When orthorhombic Pd3Rb2S4 (space group Fmmm, #69) is calculated with r²SCAN+rVV10, the volume is 24 Å³ per atom.
When tetragonal PaBO4 (space group I41/amd, #141) is calculated with an independent-particle absorption spectrum (r²SCAN, shifted to HSE06's gap) (remark: by direct transitions alone, 0.16 eV above the indirect gap), the photon energy at which absorption reaches 1 per μm is 4.43 eV.
We ran r2SCAN meta-GGA on orthorhombic Ti2LiN3 (space group Cmcm, #63) and found that its ratio of the best direction's lattice thermal conductivity to the worst's at 300 K by the Boltzmann equation in r2SCAN is 2.12, its lattice thermal conductivity in its worst direction at 300 K by the Boltzmann equation in r2SCAN is 15.37 W/(m K), its mean width of the phonons, as a share of their frequency, at 300 K by the Boltzmann equation in r2SCAN is 1.4 %, its lattice thermal conductivity in its best direction at 300 K by the Boltzmann equation in r2SCAN is 32.62 W/(m K), its free path beyond which half of the heat is carried at 300 K by the Boltzmann equation in r2SCAN is 76.7 nm and its mean lattice thermal conductivity with one isotope of each element at 300 K by the Boltzmann equation in r2SCAN is 21.55 W/(m K).
We ran r²SCAN+rVV10 on hexagonal AuYO2 (space group P63/mmc, #194) and found that its formation energy is -2.5 eV per atom.
When alpha-palladium(II) chloride (space group Pnnm, #58) is calculated with an independent-particle absorption spectrum (r²SCAN+rVV10, shifted to HSE06's gap), the electronic permittivity by independent particles is 4.84, the spread of the onset of absorption between polarisations is 0.07 eV and the calculated height of the onset of absorption above the band gap is 0.51 eV.
We ran r2SCAN meta-GGA on ZrZnGa2 (space group P4/mmm) and found that its volume is 17 Å³ per atom.
When tetragonal BeK2GeSe4 (space group I-42m, #121) is calculated with r²SCAN+rVV10, the density is 4.05 g/cm³, the energy above competing phases is 23 meV/atom and the cohesive energy is 3.54 eV/atom.
We ran HSE06 hybrid DFT on rhombohedral PbHfO3 (lead hafnate) (space group R3c, #161) and found that its magnetic moment is 0.0 μB per atom.
When CsAc2CuTeSe3 (space group Cmcm) is calculated with HSE06 hybrid DFT, the calculated least direct gap is 2.29 eV.
We ran r²SCAN+rVV10 on monoclinic Ge3TeI2Br2 (space group C2, #5) and found that its calculated least direct gap is 1.59 eV.
We ran PBEsol, from the optical spectrum on CaZnSb2 (space group P4/nmm) (wavelength: 633, thickness: 10) and found that its plasma energy of the free electrons is 4.34 eV.
When orthorhombic NaCuO2 (sodium cuprate(III)) (space group Pnma, #62) is calculated with r2SCAN meta-GGA, the volume is 11 Å³ per atom. In experiments on NaCuO2 (C2/m), the volume is 11.45 Å³/atom (diffraction).
When monoclinic In2SrNa2O5 (space group Cm, #8) is calculated with HSE06 hybrid DFT, the magnetic moment is 0.0 μB per atom.
When orthorhombic TiZrN (space group Pmn21, #31) is calculated with r2SCAN meta-GGA, the volume is 14 Å³ per atom.
When trigonal Pd2RbSe3 (space group P-3m1, #164) is calculated with r²SCAN+rVV10, the calculated band gap is 0.9 eV.
When monoclinic ZrCl3 (zirconium trichloride) (space group C2/m, #12) is calculated with r²SCAN+rVV10, the density is 3.22 g/cm³, the energy above competing phases is 3 meV/atom and the cohesive energy is 4.59 eV/atom. Experiment gives ZrCl3 (hexagonal) a density of 3 g/cm³.
When tetragonal Bi2Nb5 (space group I4/mmm, #139) is calculated with r2SCAN meta-GGA, the calculated band gap is 0.0 eV.
We ran r2SCAN meta-GGA on tetragonal Sc2GeS (space group I41/amd, #141) and found that its density is 4.15 g/cm³, its energy above competing phases is 0 meV/atom and its states at Fermi level is 0.15 per eV per atom.
When tetragonal CuDyOSe (space group P4/nmm, #129) is calculated with r2SCAN meta-GGA, the formation energy is -2.2 eV per atom.
When NaLiUO4 (space group Pmc21) is calculated with r2SCAN meta-GGA, the formation energy is -2.8 eV per atom.
When orthorhombic Nb5KO13 (space group Pbcm, #57) is calculated with r²SCAN, averaged at 300 K, the mean hole mass is 3.10 mₑ.
When cubic Al6Cd4O12S (space group I-43m, #217) is calculated with r2SCAN meta-GGA, the density is 4.01 g/cm³, the energy above competing phases is -7 meV/atom and the cohesive energy is 5.30 eV/atom.
When tetragonal RuLaGeH (space group P4/nmm, #129) is calculated with r2SCAN meta-GGA, the formation energy is -0.8 eV per atom.
When fluorite-type scandium dihydride is calculated with phonons alone in r²SCAN, at 300 K, the mean free path of electrons at 300 K in r2SCAN is 8.7 nm.